DFT results

Calculations on zincblende Sn0.5Ge0.5 with SevenNet-l3i5 (machine-learned potential) yield an isotropic aggregate V_S of 1.683 km/s and a Debye temperature (elastic) of 184.0 K. With PBE+D3(BJ), we obtain for fluorite-type barium dichloride an isotropic aggregate V_S of 1.858 km/s and a Debye temperature (elastic) of 194.9 K. Calculations on YN (F-43m) with r²SCAN+rVV10 yield an isotropic aggregate V_S of 2.648 km/s and a Debye temperature (elastic) of 338.3 K. Calculations on CsPbClI2 (Pmmm) with PBEsol yield an isotropic aggregate V_S of 1.102 km/s and a Debye temperature (elastic) of 106.0 K. With PET-OMat-S (machine-learned potential), we obtain for HfZrN2 (P3m1) an isotropic aggregate V_S of 3.581 km/s and a Debye temperature (elastic) of 519.6 K. With PBE, we obtain for ordered Mg0.8Zn0.2Se (C2/m) an isotropic aggregate V_S of 2.963 km/s and a Debye temperature (elastic) of 356.9 K. With MACE-MPA-0 (machine-learned potential), we obtain for ordered Ta0.5Nb0.5N (C2) an isotropic aggregate V_S of 3.897 km/s and a Debye temperature (elastic) of 585.1 K. With PBE, we obtain for InGa2P3 (P63mc) an isotropic aggregate V_S of 3.132 km/s and a Debye temperature (elastic) of 365.7 K. With PBE+D3(BJ), we obtain for Au2FI (Amm2) an isotropic aggregate V_S of 0.848 km/s and a Debye temperature (elastic) of 103.3 K. Calculations on ordered Cd0.6Hg0.2Zn0.2S (Cm) with PBEsol yield an isotropic aggregate V_S of 1.912 km/s and a Debye temperature (elastic) of 223.3 K. With PBE, we obtain for Ni2TaSi (P4mm) an isotropic aggregate V_S of 1.942 km/s and a Debye temperature (elastic) of 279.3 K. With BLYP, we obtain for hafnium germanate (Cmmm) an isotropic aggregate V_S of 3.779 km/s and a Debye temperature (elastic) of 552.5 K. Calculations on TaTiSi2 (Pmmm) with PBE yield an isotropic aggregate V_S of 3.074 km/s and a Debye temperature (elastic) of 411.7 K. Calculations on ordered Sc0.5In0.5N (Imma) with MACE-MPA-0+D3(BJ) (machine-learned potential) yield an isotropic aggregate V_S of 4.269 km/s and a Debye temperature (elastic) of 617.7 K. With PBE+D3, we obtain for ordered AlP0.5As0.5 (R3m) an isotropic aggregate V_S of 3.831 km/s and a Debye temperature (elastic) of 453.1 K. Calculations on Ta2Br (C2/m) with PBEsol yield an isotropic aggregate V_S of 2.155 km/s and a Debye temperature (elastic) of 270.2 K. With r2SCAN, we obtain for Ba3ZrSn2O9 (P4/mmm) an isotropic aggregate V_S of 3.858 km/s and a Debye temperature (elastic) of 523.9 K. Calculations on CaNb2O6 (Fm-3m) with PBE yield an isotropic aggregate V_S of 4.801 km/s and a Debye temperature (elastic) of 665.0 K. With PBE+D3(BJ), we obtain for Al3SbAs2 (I-4m2) an isotropic aggregate V_S of 3.012 km/s and a Debye temperature (elastic) of 342.3 K. With r2SCAN, we obtain for In2AlP2As (P3m1) an isotropic aggregate V_S of 2.877 km/s and a Debye temperature (elastic) of 327.6 K. Calculations on Mg3ZnO4 (Pm-3m) with PBE yield an isotropic aggregate V_S of 4.899 km/s and a Debye temperature (elastic) of 756.0 K. Calculations on Na2ZnSnO4 (P-1) with MACE-MPA-0+D3(BJ) (machine-learned potential) yield an isotropic aggregate V_S of 3.371 km/s and a Debye temperature (elastic) of 492.8 K. In the lab, Si (Ia-3) shows a Debye temperature of 517 K (polycrystal, calorimetric, low-temperature heat capacity). In the lab, Si (Fd-3m) shows a transverse speed of sound of 5.34 km/s. With PBE, we obtain for elemental silicon-III an isotropic aggregate V_S of 5.115 km/s and a Debye temperature (elastic) of 635.8 K. As measured, CsBr (CsCl structure, Pm-3m) has a transverse speed of sound of 1.393 km/s (polycrystal, derived from elastic constants and density, VRH average). As measured, CsBr (Pm-3m) has a Debye temperature of 148.8 K. Calculations on rocksalt caesium bromide with PBEsol yield an isotropic aggregate V_S of 1.225 km/s and a Debye temperature (elastic) of 113.2 K. In the lab, CuCl (F-43m) shows a transverse speed of sound of 1.456 km/s (zincblende, Hill average from single-crystal stiffnesses, ultrasonic pulse) and a Debye temperature of 240 K (sphalerite, 300 K). Calculations on nantokite (cuprous chloride) with GFN1-xTB (tight binding) yield an isotropic aggregate V_S of 1.794 km/s and a Debye temperature (elastic) of 219.5 K. With PBE, we obtain for ScInSi2O7 (C2) an isotropic aggregate V_S of 3.993 km/s and a Debye temperature (elastic) of 579.3 K. As measured, TiO2 (phase not stated) has a transverse speed of sound of 5.15 km/s (isotropic average) and a Debye temperature of 760 K (calorimetric, low-temperature limit). With PBEsol, we obtain for titania (P3221) an isotropic aggregate V_S of 2.405 km/s and a Debye temperature (elastic) of 298.0 K. With LDA, we obtain for Al3P2As (P3m1) an isotropic aggregate V_S of 4.023 km/s and a Debye temperature (elastic) of 484.7 K. With LDA, we obtain for CsPbSnCl5 (Fmmm) an isotropic aggregate V_S of 1.695 km/s and a Debye temperature (elastic) of 185.9 K. With PBEsol, we obtain for CuAu-ordered Ga2AsSb (P-4m2) (on the lattice of Al2AsSb) (remark: doubtful: the k-mesh, or the interpolation on it, may be too coarse) an isotropic aggregate V_S of 2.434 km/s and a Debye temperature (elastic) of 272.4 K. Calculations on ordered HfSn0.5Si0.5O4 (Imm2) with MACE-MPA-0 (machine-learned potential) yield an isotropic aggregate V_S of 3.713 km/s and a Debye temperature (elastic) of 547.1 K. Calculations on mercury gallium sulfide (Ama2) with PET-MAD-S 1.6+D3(BJ) (machine-learned potential) yield an isotropic aggregate V_S of 2.005 km/s and a Debye temperature (elastic) of 236.4 K.